Simulation summary

rev-vdW-DF2 predicts that 1T-TiSe2 (P-3m1) has a lowest ω_opt(Γ) (< 0 if imaginary) of 138.5 1/cm.

PBEsol gives LaNiInGa (Cmmm) a D(E) averaged from about 0.2 eV below to about 0.2 eV above E_F of 0.749 states/eV per atom.

PBE predicts that a sheet of ScGe2SbS5 (remark: doubtful) has an E_vac − E_CBM of 5.7 eV.

WC gives Co3Al (P-6m2) (on the lattice of FeCo3) a D(E) averaged from about 0.2 eV below to about 0.2 eV above E_F of 0.775 states/eV per atom, a mean magnitude of the group velocity on the Fermi surface of 2.883 10⁵ m/s, a DOS spin polarization near E_F of -42.42 % and a largest local spin magnetic moment μ_spin of 1.660 Bohr magnetons.

r2SCAN predicts that a sheet of TiSeTe has an avg. NN distance r_NN of 2.645 Å, a height difference Δz between the highest and lowest atoms of 3.347 Å, an a-axis lattice constant of 3.632 Å and a ⟨d⟩ from the Ti site to its 6 NNs of 2.688 Å.

PBEsol gives TiFeLaBaO6 (F-43m) (remark: doubtful) an average volume per atom of 12 A^3/atom.

PBE predicts that Zn2Hg2CdS5 (Imm2) has an effective mass of electrons of 0.08 m_e.

PBE predicts that YB6 (Pm-3m) has a bulk elastic modulus of 173 GPa. Measurements on YB6 (Pm-3m) find a bulk modulus of 165.9 GPa (cubic CaB6-type, 300 K, synchrotron X-ray diffraction in diamond anvil cell).

PBEsol gives rock-salt ErAs a D(E) averaged from about 0.2 eV below to about 0.2 eV above E_F of 8.127 states/eV per atom, a mean magnitude of the group velocity on the Fermi surface of 0.401 10⁵ m/s, a DOS spin polarization near E_F of -95.61 % and a largest local spin magnetic moment μ_spin of 2.618 Bohr magnetons.

PBE+U predicts that SnNiO3 (R-3) has a formation energy from the elements of -1.7 eV/atom.

PBE gives Ni3FeB3 (Cc) (+1.6% biaxial strain in the (001) plane, other dimensions held) a D(E) averaged from about 0.4 eV below to about 0.4 eV above E_F of 0.598 states/eV per atom, a DOS spin polarization near E_F of -19.29 %, a largest local spin magnetic moment μ_spin of 1.359 Bohr magnetons, an elastic strain energy of 7.404 meV atom⁻¹ and a direction-averaged in-plane stress σ_ip (positive for tension) of 8.412 GPa.

PBE predicts that MoWO4 (P-42_1m) has a D(E) averaged from about 0.4 eV below to about 0.4 eV above E_F of 0.277 states/eV per atom.

PET-OMat-S (machine-learned potential) predicts that SnInNi2 (Fm-3m) (+2% biaxial strain in the (001) plane) has an average volume per atom of 16 A^3/atom.

PBEsol predicts that GaCu2Ag3Ni2 (Pmmm) has an average volume per atom of 13 A^3/atom.

GFN1-xTB (tight binding) gives h-BN (at 3 GPa) an effective mass of electrons of 0.53 m_e.

HSE06@PBE gives GaAlAsSb (P3m1) (on the lattice of GaAlPSb) a computed lowest direct bandgap of 0.964 eV.

PBEsol gives SnHfO4 (Cmmm) (+2% biaxial strain in the (001) plane) an elastic strain energy of 9.773 meV atom⁻¹ and a direction-averaged in-plane stress σ_ip (positive for tension) of 6.090 GPa.

revPBE+D3(BJ) gives SrFCl (P4/nmm) a bulk elastic modulus of 47 GPa. Experiment gives it a bulk modulus of 61 GPa.

SCAN gives Al3GaPAs3 (Cm) (-0.8% uniaxial strain along [010]) a directionally averaged hole effective mass (harmonic mean) of 0.238 m_e.

rigid-ion Morse (force field) gives TiZr2Ba3O9 (P4/mmm) (+1% uniaxial strain along [110]) an average volume per atom of 14 A^3/atom.

GLLB-SC predicts that PtNa2O6 (R-3) has a computed lowest direct bandgap of 2.287 eV.

HSE06@PBE gives rock-salt CsCl (at 1 GPa) a computed bandgap energy of 6.3 eV. As measured, CsCl (Pm-3m) at ambient pressure has a band gap of 8.1 eV.

PBE predicts that Pt7Co6Fe (P4/mmm) (at 2.5 GPa) has an average volume per atom of 13 A^3/atom.

PBE predicts that AlB2-type MgB2 (P6/mmm) has a DOS(E_F) of 0.236 states/eV per atom and a mean magnitude of the group velocity on the Fermi surface of 8.369 10⁵ m/s.

PBE predicts that Zn4S2SeTe (P1) has an average volume per atom of 23 A^3/atom.

PET-OMat-S (machine-learned potential) gives Cd3MgS2Se2 (Cmm2) a formation energy from the elements of -0.8 eV/atom.

PBEsol gives In2NP (P3m1) (+2.25% shear strain between [11-20] and [0001]) a computed bandgap energy of 0.0 eV.

PBE gives AlRbSiO4 (P6_3) (+3% uniaxial strain along [11-20], other dimensions held) an elastic strain energy of 4.041 meV atom⁻¹ and an applied uniaxial stress (σ > 0 for tension) of 3.007 GPa.

r2SCAN+rVV10 predicts that SiGe5N8 (Pm) has a computed bandgap energy of 3.1 eV.

RPBE gives In2Mn2N3Cl3 (P-6m2) a magnetic moment per atom of 0.7 μB per atom.

WC predicts that Hg5S3Se2 (R-3m) has an average volume per atom of 22 A^3/atom.

PW91 gives NbTaLi2O6 (C2) (+2% uniaxial strain along [001]) a computed lowest direct bandgap of 3.941 eV.